rock-salt ytterbium telluride | revPBE | enthalpy of formation -1.5 eV atom⁻¹
Mo3Sb7 (space group Im-3m) | PBE+D3 | enthalpy of formation -0.1 eV atom⁻¹
Co2FeSi (space group Fm-3m) | revPBE+D3 | enthalpy of formation -0.5 eV atom⁻¹ [lab value: formation enthalpy = -154 kJ/mol (powder, 298 K, high-temperature direct synthesis calorimetry)]
zircon-type lutetium orthovanadate (space group I41/amd, No. 141) | DFT-LDA | enthalpy of formation -3.3 eV atom⁻¹